Calculated properties

We ran HSE06@PBE on KLaZr2O6 (Amm2) and found that its calculated smallest direct gap is 5.604 eV.
When In4GaAlP6 (P3m1) is calculated with DFT (PBEsol), the density is 4.342 g/cm³, the ⟨dNN⟩ is 2.459 Å, the lattice constant a is 4.045 Å, the c-axis length is 20.02 Å and the first-shell ⟨d⟩ at the P site is 2.483 Å.
We ran DFT (PBEsol) on FeCoB2 (Pmc21) (-2.4% biaxial strain in the (001) plane) and found that its net magnetization is 0.28 μB per atom.
We ran SevenNet-l3i5 (machine-learned potential) on ScNbO4 (P-4m2) (at 6 GPa) and found that its atomic volume is 10.5 Å³/atom.
We ran rigid-ion Morse (force field) on magnesium monoxide (R-3m) and found that its atomic volume is 9.6 Å³/atom. In experiments on MgO (Fm-3m), the volume is 9.35 Å³/atom (300 K, diffraction).
When orthorhombic Ti3Sn (+1% biaxial strain in the (010) plane) is calculated with MACE-MPA-0 (machine-learned potential), the atomic volume is 18.0 Å³/atom.
We ran MACE-MPA-0 (machine-learned potential) on LaAlO3 (P3m1) and found that its formation energy is -2.87 eV per atom. Experimentally, LaAlO3 (perovskite, R-3c) has a formation enthalpy of -1801.6 kJ/mol (298 K).
We ran MACE-MPA-0 (machine-learned potential) on HfZrS3O (Pm) and found that its energy relative to the Amm2 ordering is -13.20 meV atom⁻¹.
We ran GW (G0W0 from PBEsol) on SiC (P3m1) and found that its calculated smallest direct gap is 3.808 eV. In the lab, SiC (cubic, F-43m) shows a smallest direct gap of 6.0 eV (300 K).
We ran r2SCAN meta-GGA on Zn4TeSSe2 (P3m1) (+2% biaxial strain in the (0001) plane) and found that its εzz (z normal to the (0001) plane) is -1.149 %.
When InB2N3 (R32) is calculated with r2SCAN+D3(BJ), the atomic volume is 14.0 Å³/atom.
We ran PET-MAD-S 1.6 (machine-learned potential) on Ta3VO10 (Pm) (+1.5% biaxial strain in the (100) plane, other dimensions held) and found that its lowest zone-center optical phonon frequency (negative if imaginary) is -195.1 cm-1.